NbCoNiSi2 in F222 was studied in PBEsol, where its atomic volume equals 12.6 A^3/atom.
Within LDA, AgIn2AsS2 in I-4m2 (at 1 GPa) is found to have an atomic volume of 24.4 A^3/atom.
Sc3InN4 in Pm-3m (under an applied pressure of 1.5 GPa) was studied in OFR2, where its atomic volume equals 11.6 A^3/atom.
GeSe in R-3m was studied in LDA, where its atomic volume equals 22.3 A^3/atom. Experiment gives GeSe (Pnma) a volume of 22.57 Å³/atom (diffraction).
Ti2Ru3Al in P4/mmm (+2.4% biaxial strain in the (001) plane) was studied in HSE06, where its atomic volume equals 14.4 A^3/atom.
Ca3SnSe4 in P4/mmm (under an applied pressure of 1 GPa) was studied in CHGNet 0.3.0 (machine-learned potential), where its atomic volume equals 26.3 A^3/atom.
Within PBEsol, CdHgSTe in Pmm2 is found to have an atomic volume of 29.4 A^3/atom.
Zn2P in Fm-3m was studied in PET-OMat-S (machine-learned potential), where its atomic volume equals 17.5 A^3/atom.
HfS3 in P2_1/m was studied in r2SCAN+D3(BJ), where its atomic volume equals 20.4 A^3/atom.
Li3Ga in Fm-3m (under an applied pressure of 3 GPa) was studied in HSE06, where its atomic volume equals 14.6 A^3/atom.
ScRhPtPd in Pmmm was studied in optB88-vdW, where its atomic volume equals 15.8 A^3/atom.
Within r²SCAN, Hf2TiNbGe2 in P-4m2 is found to have an atomic volume of 17.9 A^3/atom.
Within PET-MAD-S 1.6 (machine-learned potential), Ca2SnO4 in Pbam (ε_biax = +3% in the (001) plane) is found to have an atomic volume of 13.6 A^3/atom. As measured, unstrained Ca2SnO4 (Pbam) has a volume of 13.02 Å³/atom (diffraction).
AlBAs2 in P-4m2 was studied in LDA, where its atomic volume equals 17.6 A^3/atom.
Rh3Pd2PtO6 in C2/m was studied in PBEsol, where its atomic volume equals 11.8 A^3/atom.
spinel ZnGa2O4 in Fd-3m was studied in WC, where its atomic volume equals 10.5 A^3/atom.
Within HSE06, YLu3Zr2P6 in Amm2 is found to have an atomic volume of 20.2 A^3/atom.
CoPt8 in I4/mmm (at 15 GPa) was studied in PET-OMat-S (machine-learned potential), where its atomic volume equals 14.3 A^3/atom.
Within r2SCAN+rVV10, HfSnSe2Te2 in P-3m1 is found to have an atomic volume of 29.2 A^3/atom.
CsRbZn2P2 in P-3m1 was studied in vdW-DF3-opt2, where its atomic volume equals 26.7 A^3/atom.
IrPt4 in I4/m (ε_[110] = -2%, uniaxial) was studied in HSE06, where its atomic volume equals 14.8 A^3/atom.
CsLuSe2 in P-3m1 was studied in r²SCAN, where its atomic volume equals 31.6 A^3/atom.
IrAgCuGa in F-43m was studied in LDA, where its atomic volume equals 13.5 A^3/atom.
B5PAs2Sb2 in Imm2 was studied in PBEsol, where its atomic volume equals 14.7 A^3/atom.
Within r²SCAN, Y2C in Cmcm is found to have an atomic volume of 23.6 A^3/atom. Measurements on Y2C (R-3m) find a volume of 22.71 Å³/atom (diffraction).
Within r²SCAN, CuGe2As3 in Cc is found to have an atomic volume of 22.0 A^3/atom.
Within r²SCAN, AgZnPO4 in I-4 (ε_biax = +1.6% in the (001) plane) is found to have an atomic volume of 14.2 A^3/atom. In experiments on unstrained AgZnPO4 (P21/c), the volume is 14.08 Å³/atom (296 K, diffraction).
BaAl2SnO6 in P-3m1 was studied in rVV10, where its atomic volume equals 13.3 A^3/atom.
Within r2SCAN+D3(BJ), InSiS3 in P-31m (ε_biax = +1% in the (0001) plane) is found to have an atomic volume of 22.1 A^3/atom.
Within PET-MAD-S 1.6 (machine-learned potential), TlCaRhI6 in P312 is found to have an atomic volume of 41.4 A^3/atom.
Within PBEsol, Cs2AgAuTe2 in P-6m2 is found to have an atomic volume of 35.7 A^3/atom.
Within vdW-DF2, VS2 in R-3m is found to have an atomic volume of 19.9 A^3/atom.